Task: estimate the DFT (r2SCAN) result for a neutral vacant W site (VW) in orthorhombic WO3 (space group Cmcm, #63) (supercell size: 32 atoms) (remark: doubtful: the moment doesn't fit the electron count, so bands are partly filled on this k-mesh).
Answer: total spin moment per cell 1.322 μ_B and largest single-site spin moment (m_max) 0.762 μ_B

Q: What does r2SCAN+rVV10 give for the (11-20) surface plane of hexagonal SrCaO2 (space group P-6m2, #187) (slab thickness = 8.5 Å)?
A: The IP is 2.48 eV.

Q: What does PET-MAD-S 1.6 (machine-learned potential) give for CsPt2Se3 (space group R-3m)?
A: The E_f is -0.78 eV atom⁻¹.

Task: estimate the DFT-PBE result for Au substituting for Pd (site 3 of 3) in vysotskite (PdS) (space group P42/m) (6.25% Au).
Answer: unit-cell parameter a 6.531 Å, c 6.670 Å, ⟨d_NN⟩ (dopant site, 4-fold coordination) 2.396 Å and volume change per atom 0.750 %

Q: What does DFT-PBE give for C substituting for N in AlN (space group Fm-3m) (3.7% C) (remark: doubtful: the moment doesn't fit the electron count, so bands are partly filled on this k-mesh)?
A: The total spin moment per cell is 0.784 μ_B and the largest single-site spin moment (m_max) is 0.154 μ_B.

Task: estimate the DFT-PBE result for the (110) surface plane of sinoite (Si2N2O) (slab thickness = 9.4 Å) (remark: doubtful: it includes the strain energy of another functional's geometry).
Answer: γ_surf 1.80 J m⁻²

Q: What does PET-MAD-S 1.6 (machine-learned potential) give for a neutral Sn-on-Ge antisite in GeSiCSn (space group R3m) (under -2% of biaxial strain in the (0001) plane (on the ordered crystal's own axes), 28-atom cell, from the pure elements)?
A: The energy of formation is 1.14 eV.

Q: What does PBE+D3(BJ) give for the (10-10) surface plane of wurtzite AlAs (space group P6_3mc, #186) (slab thickness = 10.5 Å)?
A: The electron affinity is 3.63 eV.
When AlAs (zincblende, F-43m) is measured, the electron affinity is 3.5 eV (298 K).

Task: estimate the DFT-PBEsol result for the (100) surface plane of orthorhombic Ni4GeSi (space group Pmn2_1, #31) (slab thickness = 3.7 Å).
Answer: average nearest-neighbor distance 2.355 Å, film thickness (nucleus to nucleus) 2.401 Å and minimum atomic pair distance r_min 2.286 Å

Q: What does PW91 give for tetragonal HfZr3Si4S4 (space group I4mm, #107) (remark: doubtful: it includes the strain energy of another functional's geometry)?
A: The mixing enthalpy with respect to P4/nmm ZrSiS and P4/nmm HfSiS is -0.079 meV/atom.

Q: What does DFT (r2SCAN) give for half-Heusler ZrCoSb (space group F-43m, #216)?
A: The unit-cell parameter a is 6.066 Å, the density is 8.093 g/cm³, the average nearest-neighbor distance is 2.627 Å and the Zr–neighbour distance averaged over the 4 closest atoms is 2.627 Å.
Experiment gives it a = 6.068 Å (MgAgAs type (half-Heusler)).

Task: estimate the MACE-MPA-0 (machine-learned potential) result for a neutral H interstitial defect (H_i) in monoclinic Ge3Sn2SiN8 (space group Pm, #6) (vs. pure elements, 28 atoms/cell).
Answer: energy of formation -0.34 eV

Q: What does PW91 give for the (11-20) surface plane of trigonal B3As2Sb (space group P3m1, #156) (slab thickness = 3.5 Å)?
A: The IP is 5.25 eV.

Q: What does DFT-PBEsol give for a neutral Si interstitial in LaYSi (space group I4/mmm) (30-atom cell, from the pure elements)?
A: The energy of formation is -0.20 eV.

Task: estimate the DFT-PBE result for 9R-ZnS (space group R3m).
Answer: V/N 20.1 Å^3/atom
Experiment gives ZnS (4-layer polytype, P63mc) a volume of 19.81 Å³/atom (diffraction).

Q: What does DFT (r2SCAN) give for the (0001) surface plane of D019 Fe3Ga (space group P6_3/mmc, #194) (slab thickness = 6.2 Å)?
A: The vacuum work function is 4.77 eV.

Q: What does rSCAN give for trigonal TaSnS2Se2 (space group P3m1, #156)?
A: The DOS near E_F (about ±0.4 eV) is 0.292 states/eV per atom.

Q: What does SevenNet-l3i5 (machine-learned potential) give for monoclinic TaMoGe2Si2 (space group C2/m, #12) (remark: without LO-TO splitting)?
A: The highest phonon wavenumber at q = 0 (without LO–TO splitting) is 387 1/cm.

Q: What does DFT-PBEsol give for the (0001) surface plane of heazlewoodite (Ni3S2) (slab thickness = 9.3 Å)?
A: The average nearest-neighbor distance is 2.191 Å, the film thickness (nucleus to nucleus) is 8.210 Å and the minimum atomic pair distance r_min is 2.149 Å.

Q: What does DFT-PBEsol give for the (100) surface plane of tetragonal LaPd2Ge2 (space group I4/mmm, #139) (slab thickness = 6.5 Å)?
A: The DOS near E_F (about ±0.2 eV) is 0.861 states/eV per atom.

Q: What does vdW-DF-C09 give for Ta-site Ti (TiTa) (8-fold site) in tetragonal Ta2Se (space group P4/nmm, #129) (substituted fraction x = 1/16)?
A: The DOS near E_F (about ±0.4 eV) is 0.506 states/eV per atom.

Task: estimate the mBJ result for F substituting for O (site 2 of 3) in theta-Al2O3 (space group C2/m) (8.33% F).
Answer: total spin moment per cell 1 μ_B and largest single-site spin moment (m_max) 0.102 μ_B

Q: What does DFT-PBEsol give for monoclinic Tl3AsSeS2 (space group Cm, #8)?
A: The hole effective mass (harmonic mean over directions) is 0.622 mₑ, the Hill-averaged shear modulus G_H is 9.60 GPa, the Young's modulus E in the Hill approximation is 25.50 GPa, the maximum zone-centre vibrational frequency of the computational cell is 345.4 1/cm, the Hill-averaged Poisson ratio is 0.328 and the aggregate compressional wave velocity V_P is 2.243 km/s.

Task: estimate the DFT-PBEsol result for a neutral Li-on-Si antisite in Li2SiO3 (space group Cmc21) (36-atom cell).
Answer: total spin moment per cell 3 μ_B and largest single-site spin moment (m_max) 0.861 μ_B

Q: What does DFT-PBE give for Si-site Ga (GaSi) in hexagonal LaRu3Si2 (space group P6/mmm, #191) (doped with 16.7% gallium)?
A: The DOS near E_F (about ±0.4 eV) is 0.843 states/eV per atom.

Task: estimate the DFT-PBE result for the (11-20) surface plane of trigonal Ga2AsSb (space group P3m1, #156) (slab thickness = 6.3 Å).
Answer: average nearest-neighbor distance 2.530 Å, film thickness (nucleus to nucleus) 4.895 Å and minimum atomic pair distance r_min 2.459 Å

Q: What does GW (G0W0 from PBE) give for B1 LiF?
A: The calculated VBM–CBM gap is 13.74 eV.
Measurements on it find a band gap of 13.7 eV (rock salt, mostly low-temperature values).

Q: What does rev-vdW-DF2 give for a nanosheet of monoclinic Sn3SSe5 (space group Cm, #8) (2-layer stack) (remark: doubtful)?
A: The electron affinity is 5.42 eV.

Task: estimate the DFT-PBEsol result for Te substituting for Sb (next to 3 Al and 1 Ga) in Ga2AlAsSb2 (space group P3m1) (1 in 8).
Answer: unit-cell parameter a 4.251 Å, c 10.41 Å, ⟨d_NN⟩ (dopant site, 4-fold coordination) 2.738 Å and volume change per atom 1.015 %

Task: estimate the AM05 result for cubic WAu3 (space group Fm-3m, #225) (remark: doubtful).
Answer: DOS near E_F (about ±0.4 eV) 0.837 states/eV per atom

Q: What does DFT (r2SCAN) give for the (11-20) surface plane of rhombohedral CdSnO3 (slab thickness = 11.0 Å)?
A: The electron affinity is 5.43 eV.

Task: estimate the DFT-PBE result for a neutral vacant Si site (VSi) in fluorite-type CoSi2 (supercell of 24 atoms, under silicon-rich conditions).
Answer: energy of formation 2.40 eV